First-principles data

Pd3NiBa2P8 (space group P-4m2, no. 115)
functional: HISS+SOC
volume per atom: 19.0 Å³/atom

ordered PbZn0.5Hg0.5Te2 (space group P2/m, no. 10)
functional: PET-MAD-S 1.6 (machine-learned potential)
volume per atom: 30.3 Å³/atom

Ni2FeO4 (space group Fd-3m, no. 227)
functional: DFT (PBEsol)
remark: doubtful
volume per atom: 9.1 Å³/atom

LaBrI2 (space group P2_1/m, no. 11)
functional: DFT (PBEsol)
volume per atom: 35.0 Å³/atom

LaLiGe2 (space group Pnma, no. 62)
functional: r2SCAN meta-GGA
volume per atom: 21.6 Å³/atom
observed: volume 21.35 Å³/atom (200 K, diffraction)

Cu6Pt2Mn (space group C2/m, no. 12)
functional: PET-OMat-S (machine-learned potential)
remark: not the ground state
volume per atom: 12.9 Å³/atom

ordered PbS0.25Se0.5Te0.25 (space group P4/mmm, no. 123)
functional: DFT (PBEsol)
volume per atom: 29.1 Å³/atom

Zr2Hf4S3 (space group P-1, no. 2)
functional: DFT (PBEsol)
volume per atom: 19.1 Å³/atom